DFT results

Calculations on ordered Hg₀.₁₂₅Zn₀.₈₇₅O₂ (space group #148) with r2SCANh yield a volume per atom of 10.0 Å³/atom.
With r2SCAN+U, we obtain for Mn₈MgSi₁₀O₃₀ (space group #1) a volume per atom of 11.6 Å³/atom.
With DFT-HSE06, we obtain for zinc-blende indium arsenide a volume per atom of 28.5 Å³/atom. When it is measured, the volume is 27.79 Å³/atom (diffraction).
With DFT-r2SCAN, we obtain for Ga₅AuU (space group #123) a volume per atom of 19.1 Å³/atom.